Simulation summary

At the LDA level, Hf2TiSiC4 (space group P3m1) (at p = 2 GPa) shows a volume per atom of 13.2 Å3/atom.
According to r2SCAN, CaCd2ZnSe4 (space group R3m) has a volume per atom of 28.7 Å3/atom.
According to PET-MAD-S 1.6 (machine-learned potential), Bi2WO6 (space group Aea2) has a volume per atom of 13.9 Å3/atom. Experiment gives Bi2WO6 (Pca21) a volume of 13.53 Å³/atom (296 K, diffraction).
According to r²SCAN+SOC, AuLiCuPSe4 (space group I-4) (+1% axial strain in the [001] direction) has a volume per atom of 22.2 Å3/atom.